r2SCAN run on OsRh2NaO6 in C2/m, no. 12 finished: largest atomic moment = 1.32 μB, magnetisation = 0.26 T, lead of parallel spins over the best other order = 0.0 meV per magnetic atom
r2SCAN+rVV10 run on PtBr2 in C2/m finished: energy of formation = -0.2 eV per atom [experimental value: PtBr2 (phase not stated): formation enthalpy -82 kJ/mol (298 K)]
PBE run on MoS3 in Im-3, no. 204 finished: energy of formation = -0.3 eV per atom [experimental value: MoS3 (phase not stated): formation enthalpy -256.1 kJ/mol (298 K)]
r2SCAN run on D03 CoFe3 in Fm-3m, no. 225 finished: net moment = 2.4 μB per atom [experimental value: Fe0.75Co0.25 (alloy, Im-3m): saturation moment per atom 2.45 μB (magnetization)]
r2SCANh run on WZnPb2O6 in Pnma, no. 62 finished: calculated least direct gap = 3.53 eV, calculated band gap with spin-orbit coupling = 3.48 eV, density = 9.57 g/cm³, energy above competing phases = 36 meV/atom
PBE run on MoV4C5 in P-6m2, no. 187 finished: net moment = 0.0 μB per atom
PBE run on K2CrS2 in Cmc21 finished: energy of formation = -0.9 eV per atom
r2SCAN+rVV10 run on ordered PbGe0.5Si0.5O3 in R3, no. 146 finished: volume = 15 Å³ per atom
r2SCAN+rVV10 run on Sc2CO in R-3m, no. 166 finished: energy of formation = -2.2 eV per atom
r2SCAN run on CdTi2N in P63/mmc, no. 194 finished: density = 6.47 g/cm³, energy above competing phases = -16 meV/atom, cohesive energy = 4.92 eV/atom, states at Fermi level = 0.48 per eV per atom
r2SCAN run on AlUSi in P-6m2, no. 187 finished: energy of formation = -0.3 eV per atom
r2SCAN+rVV10 run on LaAsSe in Pnma, no. 62 finished: energy of formation = -1.8 eV per atom
PBEsol run on MoVKO6 in P21, no. 4 finished: calculated band gap = 2.3 eV
the RPA on formation and cohesion (on PBEsol's orbitals) run on Tl2Ba in P63/mmc, no. 194 finished: formation energy by the RPA = -0.44 eV per atom, cohesive energy by the RPA = 2.46 eV per atom
r2SCAN run on Ta2Zn2Ba4O11 in I4/mmm, no. 139 finished: net moment = 0.0 μB per atom
PBE run on palmierite-type V2Pb3O8 finished: calculated band gap = 3.0 eV